Simulation summary

| formula | symmetry | case | measured | method | computed smallest direct gap [eV] |
|---|---|---|---|---|---|
| ordered Ga₀.₅Al₀.₁₂₅In₀.₃₇₅Sb | R3m, #160 | - | - | HSE06 | 0.560 |
| ZrTeO₄ | Cmmm, #65 | - | - | r²SCAN | 1.952 |
| HfNBr | - | 2D slab | - | HSE06@PBE | 3.578 |
| Ga₅YN₆ | Cm, #8 | - | - | PBE | 1.852 |
| ordered Na₀.₅Li₀.₅NbO₃ | R3, #146 | - | - | WC | 2.920 |
| ordered NaTa₀.₅Nb₀.₅O₃ | Fm3̄m, #225 | - | - | B3LYP | 3.543 |
| MgCdSSe | Pmm2 | +1% uniaxial strain along [010] | - | PBE+D3(BJ) | 1.668 |
| ordered MoS₁.₅Se₀.₅ | P3m1, #156 | - | - | PBE0@PBE | 2.529 |
| orthorhombic GeSe | - | -4.5% uniaxial deformation along [001] | unstrained GeSe (Pnma): smallest direct gap 1.15 eV (single crystal, room-temperature absorption) | rev-vdW-DF2 | 0.664 |
| AgAsO₃ | C2/c, #15 | +3.6% shear, axes [100] and [010] | - | PBE0@PBE | 3.060 |
| GaAlO₃ | R3c, #161 | - | GaAlO3 (alloy, R-3c): band gap 6.45 eV (film, XPS energy-loss onset) | HSE06@PBE | 5.786 |
| HgSO₄ | Pmn2₁, #31 | - | - | r²SCAN | 2.437 |
| Ga2TeSe | P-6m2 | - | GaTe0.5Se0.5 (alloy, monoclinic, C2/m): band gap 1.8 eV (nanostructure, photoluminescence) | HSE06@PBE | 0.750 |
| Sc₂GaN₃ | P3̄m1, #164 | +1% (0001) biaxial strain, out-of-plane dimension fixed | - | GW (G0W0@PBE) | 3.052 |
| ordered CaTi₀.₅Zr₀.₅O₃ | P4/mmm, #123 | under 8 GPa | - | AM05 | 2.522 |
| LaLuAl₂O₆ | I4̄2m, #121 | +1.5% equibiaxial strain in (001) | - | HSE06@PBE | 5.760 |
| Na2YAuCl6 | Fm-3m | - | - | GW (G0W0@PBEsol) | 4.064 |
| Pt₃GeSe₄ | - | 2D slab | - | GLLB-SC | 0.503 |
| Li₂SbOF₅ | P3₁, #144 | +0.8% equibiaxial strain in (0001) | - | HSE06@PBE | 4.494 |
| PbCaHf₂O₆ | P4/mmm, #123 | - | - | PBE | 3.518 |
| TiSiC₂ | R3m, #160 | -1.5% equibiaxial strain in (0001) | - | r²SCAN | 1.612 |
| ordered PbZr₀.₅Ti₀.₅O₃ | I4mm, #107 | - | - | PBEsol0 | 4.378 |
| ordered WS₁.₂₅Se₀.₇₅ | Pm, #6 | +1% equibiaxial strain in (001) | - | HSE06@PBE | 1.795 |
| Se | P3₁21, #152 | under 1.5 GPa | Se (β, P21/c) at ambient pressure: band gap 1.74 eV | r2SCAN+rVV10+SOC | 0.780 |